tetragonal NaAs in P4/mmm / PET-OMat-S (machine-learned potential) / shear modulus (Hill average): 28.30 GPa / Young's modulus (Hill average): 70.42 GPa / energy relative to the P212121 structure: 119.0 meV/atom / Poisson's ratio (Hill average): 0.244 / longitudinal speed of sound in a polycrystal: 4.598 km/s / transverse speed of sound in a polycrystal: 2.674 km/s
Sr2HfRuO6 in P4/mmm, +3% biaxial strain in the (110) plane / PBE / volume: 13.9 Å³/atom
MgZn4S3Se2 in R3m, -2.4% biaxial strain in the (0001) plane / rSCAN / mean electron effective mass: 0.19 m_e
orthorhombic Hf₃ZrO₈ in Amm2 / optB86b-vdW / calculated smallest direct gap: 4.522 eV
hexagonal AgBSi in P6₃/mmc / PBEsol / formation energy: 0.39 eV/atom
Nd2O2Se in P-3m1, -1% biaxial strain in the (0001) plane / PET-OMat-S (machine-learned potential) / volume: 19.5 Å³/atom; vs observed: unstrained Nd2O2Se (P-3m1): volume 19.12 Å³/atom (diffraction)
rhombohedral AlBN₂ in R3m, +1% equibiaxial strain in (0001) / PBEsol / mean electron effective mass: 0.42 m_e
α-NaMnO2 in C2/m / PBEsol / calculated band gap: 1.26 eV
trigonal TaNbVN₃ in P3m1 / PBEsol / calculated band gap: 0.00 eV
cubic FeAl in Pm3̄m / PBE / density: 5.795 g/cm³ / mean distance to the nearest neighbour: 2.489 Å / lattice constant a: 2.874 Å / mean distance from the Al site to its 12 nearest neighbours: 2.617 Å; vs observed: density 5.56 g/cm³, a = 2.903 Å (CsCl type)
trigonal Fe₂Ni in P3̄m1, -3.6% equibiaxial strain in (0001) / LDA / calculated band gap: 0.00 eV
cubic BaSrTi₂O₆ in Fm3̄m / r²SCAN / mean electron effective mass: 0.62 m_e
trigonal TiSn₂SSe₅ in P3m1, under uniaxial strain of -1.5% in the [112̄0] direction / LDA / volume: 22.6 Å³/atom
orthorhombic W₂S₃Te in Imm2 / optB88-vdW / mean electron effective mass: 0.45 m_e
monoclinic Pt₂Ni₆GeSi₇ in Pm, under 5 GPa pressure / PBE / calculated band gap: 0.00 eV
rhombohedral Bi₃Sb₅ in R3m / PBE+D3(BJ) / volume: 32.3 Å³/atom